Calculated properties

LAK run on Sn₂Ca in P3̄m1, no. 164, +4.5% uniaxial strain along [11-20], other dimensions held finished: uniaxial stress σ (positive in tension) = 2.269 GPa
r2SCAN+rVV10 run on SiGe₂P₃ in P1̄, no. 2 (remark: doubtful: it includes the strain energy of another functional's geometry) finished: excess enthalpy over a mechanical mixture of R3̄m SiP and R3̄m GeP = 1.198 meV/atom
PBEsol+DMFT run on VNbN₂ in Pmm2, no. 25, 3 + 3 superlattice finished: max. long-lived d moment (PM state) = 0.068 μB, instantaneous d-shell moment (maximum over sites) = 1.675 μB, effective mass enhancement = 1.139
DFT (PBEsol) run on Al₂Cu₃Ni in Cmmm, no. 65 finished: formation energy from the elements = -0.3 eV per atom
r2SCAN meta-GGA run on CuAgO₂ in C2/m, no. 12 finished: V/N = 12 Å^3/atom; vs measured: CuAgO2 (R-3m): volume = 12.39 Å³/atom (diffraction)
MACE-MPA-0 (machine-learned potential) run on Cs2RuBr2Cl4 in I4/mmm finished: V/N = 35 Å^3/atom
HSE12 run on Ga₂InP₂As in I4̄m2, no. 119, at 1 GPa finished: calculated Eg = 2.0 eV
HSE06 hybrid DFT run on Ir₂Nb in Cmcm, no. 63 (remark: doubtful: it includes the strain energy of another functional's geometry) finished: formation energy from the elements = -0.6 eV per atom
DFT (PBEsol) run on InHg₂AgS₄ in Cm, no. 8 finished: V/N = 25 Å^3/atom
r2SCAN meta-GGA run on NaKTeCl₆ in P312, no. 149 finished: relative permittivity εr (electronic contribution, averaged over directions) = 2.876, direction-averaged n(0) = 1.696, signed birefringence (nε − nω) = -0.054
HSE06 hybrid DFT run on Au₅Mn in P6̄2m, no. 189, at 6 GPa finished: density of states N(E) averaged over approximately EF ± 0.2 eV = 0.262 states/eV per atom, electron spin polarization in an energy window around EF = -14.40 %, maximum local spin moment = 4.566 μB
PBEsol+DMFT run on CuRhZrSc in F4̄3m, no. 216 finished: max. long-lived d moment (PM state) = 0.035 μB, instantaneous d-shell moment (maximum over sites) = 1.218 μB, effective mass enhancement = 1.019
EAM (force field) run on CuAl4 in R-3m (remark: without LO-TO splitting) finished: top zone-centre optical mode = 293 cm-1
PET-MAD-S 1.6 (machine-learned potential) run on ordered CdS₀.₆Se₀.₄ in R3m, no. 160 finished: V/N = 27 Å^3/atom
SCAN+rVV10 run on BGaAlP₃ in P3m1, no. 156 finished: V/N = 17 Å^3/atom
r2SCAN+D3(BJ)-ATM+SOC run on Cu2GeSTe2 in Imm2 finished: density of states N(E) averaged over approximately EF ± 0.2 eV = 0.230 states/eV per atom
HSE06 hybrid DFT run on NiAlBaGe₂ in F222, no. 22 finished: calculated Eg = 0.0 eV
DFT (PBEsol) run on In₂BNSb₂ in Cm, no. 8 (remark: without LO-TO splitting) finished: top zone-centre optical mode = 966 cm-1
DFT (PBEsol) run on AgNi₂Ge in P4/mmm, no. 123 finished: incompressibility = 173 GPa
r2SCAN meta-GGA run on Zn₂PN₃ in Cmc2₁, no. 36 finished: formation energy from the elements = -0.5 eV per atom
HSE06 hybrid DFT run on Sc3ZrN4 in Cmmm finished: calculated Eg = 0.0 eV
r2SCAN meta-GGA run on NbLuO₄ in F4̄3m, no. 216 finished: formation energy from the elements = -3.1 eV per atom
r2SCAN meta-GGA run on Sn₄O in Pm3̄m, no. 221 finished: calculated Eg = 0.0 eV
AM05 run on Ga₄MgSr in P6̄m2, no. 187 finished: formation energy from the elements = -0.3 eV per atom
DFT (PBEsol) run on VZn₂AcN₄ in I4̄2m, no. 121 finished: effective mass of electrons = 0.87 mₑ
HISS+SOC run on Cu₂AgPd₃ in P4/mmm, no. 123 finished: V/N = 14 Å^3/atom
DFT (PBEsol) run on Hg₃BeTeS₃ in R3m, no. 160, -2.4% uniaxial strain along [1-100] finished: calculated lowest direct bandgap = 0.408 eV
r2SCAN meta-GGA run on VTlK₂Se₄ in I4̄2m, no. 121, +1% uniaxial strain along [001] finished: calculated Eg = 1.5 eV
optB88-vdW run on Al₃CuSc₃Si₂ in P6̄2m, no. 189 finished: density of states N(E) averaged over approximately EF ± 0.2 eV = 0.527 states/eV per atom
SevenNet-0+D3(BJ) (machine-learned potential) run on YScCu2O2Te2 in P4mm finished: V/N = 17 Å^3/atom
DFT-LDA run on ordered Ga₀.₂₅Al₀.₇₅P₀.₇₅Sb₀.₂₅ in Cm, no. 8, -3% uniaxial strain along [010] finished: energy relative to the unstrained structure = 7.770 meV/atom, uniaxial stress σ (positive in tension) = -3.849 GPa
SCAN0 run on SrN₆ in Fddd, no. 70 finished: calculated Eg = 5.9 eV